According to r²SCAN, the (11-20) surface of TlMnVCl6 [P312] (9.5 Å film) has a calculated bandgap of 0.63 eV.
At the r2SCAN+SOC level, the (11-20) intermetallic Rh<sub>3</sub>Cu surface [No. 187] (4.0-Å-thick slab) shows a calculated bandgap of 0.00 eV.
According to mBEEF, intermetallic NbZn [No. 129] has a calculated bandgap of 0.00 eV.
At the HSE06 level, the (010) intermetallic Y<sub>3</sub>FeAg surface [No. 11] (7.6-Å-thick slab) shows a calculated bandgap of 0.00 eV.
According to GW (G0W0@r2SCAN), the indium aluminum arsenide InAl<sub>2</sub>As<sub>3</sub> [No. 31] has a calculated bandgap of 1.53 eV.
At the HSEsol+SOC level, a (010) slab of lutetium bismuth oxide LuBiO<sub>4</sub> [No. 15] (16.4-Å-thick slab) shows a calculated bandgap of 2.33 eV.
At the PBEsol level, intermetallic FeCo<sub>2</sub>Pt<sub>3</sub> [No. 8] shows a calculated bandgap of 0.00 eV.
According to HSE06, the (100) GeSi<sub>2</sub>Sn surface [No. 40] (H-capped slab of thickness 12.1 Å) has a calculated bandgap of 1.25 eV.
At the r²SCAN level, F<sub>3</sub>Li<sub>2</sub>MoNaO<sub>3</sub> [No. 146] shows a calculated bandgap of 4.50 eV.
According to HSE06, a (0001) slab of titanium bismuth nitride Ti<sub>6</sub>Bi<sub>2</sub>N [No. 164] (9.6-Å-thick slab) has a calculated bandgap of 0.00 eV.
According to HISS, the (100) surface of ScPd4Au3 [I4/mmm] (6.1 Å film) has a calculated bandgap of 0.00 eV.
According to HSE12, the (100) surface of Ti2Ni2CuAl5 [P4/mbm] (13.0 Å film) has a calculated bandgap of 0.00 eV.
At the HSE06 level, the (110) intermetallic SrCa<sub>2</sub>Al surface [No. 123] (10.7-Å-thick slab) shows a calculated bandgap of 0.00 eV.
According to HSE06, the tantalum molybdenum carbide TaMoC<sub>2</sub> [No. 3] has a calculated bandgap of 0.00 eV.
According to HSE06, intermetallic IrRh<sub>8</sub> [No. 139] has a calculated bandgap of 0.00 eV.
At the EV93 level, a (010) slab of magnesium zinc oxide MgZn<sub>3</sub>O<sub>4</sub> [No. 11] (7.5-Å-thick slab) shows a calculated bandgap of 0.38 eV. Experiment gives MgZn3O4 (alloy, P63mc) a band gap of 3.83 eV (film, optical absorption).
According to HSE06, the (001) surface of BaCuBSe3 [C2/m] (21.2 Å film) has a calculated bandgap of 1.79 eV.
At the HISS+SOC level, ScPb2BiO6 [P21/c] shows a calculated bandgap of 3.28 eV.
At the HSE06 level, the (100) surface of CsO2Cl [Cmcm] (9.7 Å film) shows a calculated bandgap of 4.24 eV.
According to HSE06, the (11-20) surface of Sr2YSbO6 [R-3] (8.8 Å film) has a calculated bandgap of 3.97 eV.
At the HSE12s level, Ba<sub>2</sub>BiCaNa<sub>3</sub>Sb<sub>2</sub> [No. 38] shows a calculated bandgap of 1.34 eV.
At the HSEsol+SOC level, the (110) intermetallic MgTiIrGa surface [No. 216] (19.7-Å-thick slab) shows a calculated bandgap of 0.00 eV.
According to rVV10, the lithium zinc cadmium arsenide Li<sub>2</sub>ZnCdAs<sub>2</sub> [No. 115] has a calculated bandgap of 0.17 eV.
At the WC level, LiCl [F-43m] shows a calculated bandgap of 5.85 eV. When LiCl (Fm-3m) is measured, the band gap is 9.4 eV.